Compound, Symmetry, Case, Method, Remark, Result, measured
trigonal Al1 N3 Sc1 Y1, No. 156, -2.4% (10-10) biaxial strain, PBE, -, calculated lowest direct bandgap 1.355 eV, -
hexagonal Al1 Be3 Bi2 P1, No. 187, -, PBE, -, calculated bandgap 0.0 eV, -
spinel Y2CdS4, No. 227, +0.5% (001) biaxial strain, PBEsol, -, calculated bandgap 1.0 eV, -
ScAl3O6, R3, -1% biaxial strain in the (0001) plane, PBEsol, -, energy difference ΔE with respect to the unstrained lattice 3.205 meV/atom; average in-plane stress (tensile positive) -5.236 GPa, -
cubic perovskite PbSnO3, Pm-3m, -, PBE, -, electron band mass 0.19 m_0, -
monoclinic Ir1 Ru4, No. 8, uniaxial strain ε = -1.5% along [010], PBE, -, density of states within about 0.2 eV of the Fermi energy 0.785 states/eV per atom, -
rhombohedral ordered In0.5GaAl0.5Se3, No. 146, -, PBE, doubtful, density of states within about 0.2 eV of the Fermi energy 0.019 states/eV per atom, -
trigonal ditantalum boride (Ta2B), No. 164, -, MACE-MPA-0 (machine-learned potential), without LO-TO splitting, highest-frequency Γ mode without LO–TO splitting 530 cm-1, -
Na4SnO4, P-1, -, PBE, -, electron band mass 0.38 m_0, -
cubic K1 La1 Nb1 O6 Pb1, No. 216, at a pressure of 2.5 GPa, PBEsol, doubtful, density of states within about 0.2 eV of the Fermi energy 0.336 states/eV per atom, -
tetragonal B2 Fe1 Ru5 Zr2, No. 127, -, PBE, -, mean atomic volume 13 Å^3/atom, -
cubic elemental silicon (Si), No. 206, +2% (001) biaxial strain, EDIP (force field), -, energy difference ΔE with respect to the unstrained lattice 2.499 meV/atom; average in-plane stress (tensile positive) 1.108 GPa, -
L10 NiFe, -, uniaxial strain ε = -1.6% along [001], PBE, -, magnetic moment 1.6 μ_B/atom, "unstrained NiFe (alloy, Fm-3m): saturation moment per atom 1.64 μB (magnetic induction)"
rhombohedral ordered In0.5Ga0.5AlO3, No. 146, -, LDA, doubtful: it includes the strain energy of another functional's geometry, ΔH_f -2.6 eV per atom, -
HfWO5, Pm, -, SevenNet-0 (machine-learned potential), without LO-TO splitting, highest-frequency Γ mode without LO–TO splitting 864 cm-1, -
trigonal Al4 B1 N6 Sc1, No. 156, at a pressure of 3 GPa, PBEsol, -, mean atomic volume 10 Å^3/atom, -
orthorhombic Hf1 Ti8, No. 38, -, PET-MAD-S 1.6 (machine-learned potential), -, bulk elastic modulus 104 GPa, -
cubic wolfram (W), No. 229, -, PBE, -, mean atomic volume 16 Å^3/atom, "volume 15.85 Å³/atom (298 K, diffraction)"
cubic Ni1 Pt1 Si1, No. 216, -, PBE, -, ΔH_f -0.2 eV per atom, -
rhombohedral C4 Hf1 Mo1 Ta2, No. 160, -, SCAN, doubtful: it includes the strain energy of another functional's geometry, ΔH_f -0.6 eV per atom, -
Hf5O4N, R-3m, -, revTPSS, doubtful: it includes the strain energy of another functional's geometry, ΔH_f -2.1 eV per atom, -
monoclinic ordered Sn0.125Si0.875C, No. 8, -0.5% (001) biaxial strain, PBEsol, -, maximum distance from Sn to its first-shell neighbors 2.125 Å; strain component in the direction normal to (001) 0.167 %, -
MnAu2, I4/mmm, at 10 GPa, CHGNet 0.3.0 (machine-learned potential), -, softest optical mode frequency at q = 0 (negative if unstable) 95.30 cm-1, -
tetragonal Mn3 Se2, No. 99, applied [100]–[001] shear of +6.75%, PBE, -, density of states within about 0.2 eV of the Fermi energy 0.727 states/eV per atom; spin polarisation near the Fermi level -26.76 %; largest on-site spin moment 2.438 Bohr magnetons, -